crystal & symmetry & case & experimental value & method & remark & result \\
\hline
rhombohedral Lu$_6$O$_{12}$U & - & - & - & r²SCAN & - & crystallographic density D$_x$ 9.69 g cm⁻³; signed distance to the hull of all other phases (positive above) -15 meV/atom; cohesion energy 7.25 eV/atom \\
Be$_7$GeN$_6$ & R$\bar{3}$m & - & - & r²SCAN & - & static ε$_r$ 16.0 \\
MgRhSn & F$\bar{4}$3m & - & - & r²SCAN & - & width of the spectral range with hyperbolic behavior 0.00 eV; chroma C* 6; L* 81; a* (redness/greenness) 1; b* 6; smallest eigenvalue of the plasma frequency tensor 6.91 eV \\
Ca$_3$LiN$_4$Nb & P$\bar{1}$ & - & - & r2SCAN with independent particles and HSE06's gap, where absorption reaches 1 per μm & by direct transitions alone, 0.18 eV above the indirect gap & photon energy at α = 1 × 10⁴ cm⁻¹ 3.32 eV \\
Y3ScS2 & P4mm & - & - & isotropic Eliashberg theory in PBEsol & - & T$_c$ (isotropic Migdal–Eliashberg) 0.2 K \\
BiCaO$_3$ & R3 & - & - & r2SCAN+rVV10 & - & crystallographic density D$_x$ 6.67 g cm⁻³; signed distance to the hull of all other phases (positive above) 24 meV/atom; cohesion energy 4.72 eV/atom \\
AgLiNaSn & F$\bar{4}$3m & - & - & isotropic Eliashberg theory in PBEsol & - & T$_c$ (isotropic Migdal–Eliashberg) 0.0 K \\
Ba3SiO & R-3c & element: Ba & - & PBEsol, harmonic & - & lowest optical phonon frequency at Γ (PBEsol, negative if imaginary) 8 cm⁻¹; highest Γ-point phonon frequency without LO-TO splitting (PBEsol) 298 cm⁻¹; lowest phonon frequency at cell-doubling q-points (PBEsol, negative if imaginary) 22 cm⁻¹; most negative phonon frequency (PBEsol, 0 if no imaginary modes) 0 cm⁻¹; highest phonon frequency calculated with PBEsol 302 cm⁻¹; average phonon wavenumber in GGA-PBEsol 124 cm⁻¹ \\
LiSn2As2 & R-3m & - & - & r²SCAN & - & smallest eigenvalue of the plasma frequency tensor 3.17 eV; solar-weighted absorptance of a planar surface 57 %; plasmonic figure of merit −ε′/ε″ at 300 nm 0.61; reflectance (300 nm) 62 %; luminous transmittance in daylight (10 nm film) 29 % \\
O$_6$WY$_2$ & P2$_1$2$_1$2$_1$ & - & - & r²SCAN & - & magnetic moment per atom 0.00 μB/atom \\
Cd$_2$K$_2$PSn & P4mm & - & - & r²SCAN & - & crystallographic density D$_x$ 4.36 g cm⁻³; signed distance to the hull of all other phases (positive above) 46 meV/atom; cohesion energy 2.07 eV/atom; total density of states (TDOS) at E$_F$ 0.15 per eV per atom \\
GaPSi$_3$ & R3m & - & - & r²SCAN & - & magnetic moment per atom 0.00 μB/atom \\
BiAlTeO6 & P6322 & - & - & r²SCAN & - & CBM effective mass 0.59 m₀ \\
GeTh & Fm$\bar{3}$m & - & volume 27.72 Å³/atom (diffraction) & r²SCAN & - & mean atomic volume 28.3 A^3/atom \\
Be$_2$CaP$_2$ & P$\bar{3}$m1 & - & - & r2SCAN, at 300 K with vibrations & - & mean atomic volume at T = 300 K (r²SCAN, lattice vibrations included) 16.25 A^3/atom \\
Ba$_2$O$_5$Te & C2/c & - & - & HSE06 & - & calculated energy gap 4.34 eV \\
AsCeNZn & P4/nmm & - & - & r²SCAN & - & crystallographic density D$_x$ 6.83 g cm⁻³; signed distance to the hull of all other phases (positive above) -112 meV/atom; cohesion energy 4.42 eV/atom \\
CsF$_3$Hf$_2$Se$_3$ & P$\bar{3}$ & - & - & r²SCAN & - & electronic part of the relative permittivity (ε$_{el}$) 5.62 \\
OsSbTe & P2$_1$/c & - & - & r2SCAN+rVV10 & without LO-TO splitting & highest optical phonon frequency at Γ 239 cm⁻¹ \\
Ni$_2$P$_2$Zr & I4/mmm & - & - & PBEsol & - & smallest principal plasma frequency 4.07 eV; plasma frequency maximized over polarization directions 4.11 eV; v$_F$ (rms) 4.49 10⁵ m/s; bulk resistivity times mean free path, ρ$_{0λ}$ 14.6 10⁻¹⁶ Ω m²; ρλ figure of merit along the optimum axis 13.9 10⁻¹⁶ Ω m²; highest ρλ among the transport axes 14.9 10⁻¹⁶ Ω m² \\
RhSc$_6$Te$_2$ & P$\bar{6}$2m & - & - & r2SCAN, from the Fermi surface & - & average plasma frequency ω$_p$ 1.99 eV \\
orthorhombic O$_4$Pb$_3$ & Pbam & - & volume 18.19 Å³/atom (200 K, diffraction) & r2SCAN+rVV10 & - & mean atomic volume 18.1 A^3/atom \\
AsF$_6$K & R$\bar{3}$ & - & highest zone-centre phonon 703 cm⁻¹ (powder, infrared absorption) & r²SCAN & without LO-TO splitting & highest optical phonon frequency at Γ 678 cm⁻¹ \\
KPZn & P6$_3$/mmc & - & - & r2SCAN with spin-orbit coupling & - & VB-edge spin splitting Δ$_v$ from r2SCAN 0.000 meV; r2SCAN Rashba coefficient α$_R$ at the valence band maximum 0.00 eV Å; r2SCAN spin splitting at the conduction band minimum 0.000 meV; Rashba parameter at the conduction band minimum (r2SCAN) 0.00 eV Å; valence-band-edge valley splitting calculated with r²SCAN 0.000 meV \\
CuAsP & P21/c & - & - & r²SCAN & - & electronic part of the relative permittivity (ε$_{el}$) 16.09; lowest optical phonon frequency at Γ 90 cm⁻¹; maximum phonon frequency ω$_{max}$ at Γ (with NAC) 472 cm⁻¹ \\
CsRb(N3)2 & R-3m & - & - & r²SCAN & - & mean atomic volume 20.0 A^3/atom \\
MnFeCoSi & F-43m & - & - & r2SCAN, at 300 K with vibrations & - & mean atomic volume at T = 300 K (r²SCAN, lattice vibrations included) 10.87 A^3/atom \\
CsF$_6$LuRb$_2$ & Fm$\bar{3}$m & - & - & r²SCAN & - & mean atomic volume 23.4 A^3/atom \\
CdGaLi & Pnma & wavelength: 350, thickness: 10 & - & PBEsol & - & smallest eigenvalue of the plasma frequency tensor 2.52 eV; ω$_p$,mid/ω$_p$,max (principal values) 0.87; reflectance (350 nm) 79 %; plasmonic figure of merit −ε′/ε″ at 350 nm 1.89; L* 89; a* (redness/greenness) 0.00 \\
Cu$_2$Si$_2$Y & I4/mmm & - & - & r2SCAN+rVV10 & - & mean atomic volume 15.4 A^3/atom \\
BaBi$_2$O$_4$ & C2/m & - & - & r²SCAN & - & CBM effective mass 1.51 m₀ \\
Ba2BiInSe5 & Cmc21 & - & band gap 1.4 eV & HSE06+D3 & - & calculated energy gap 1.80 eV \\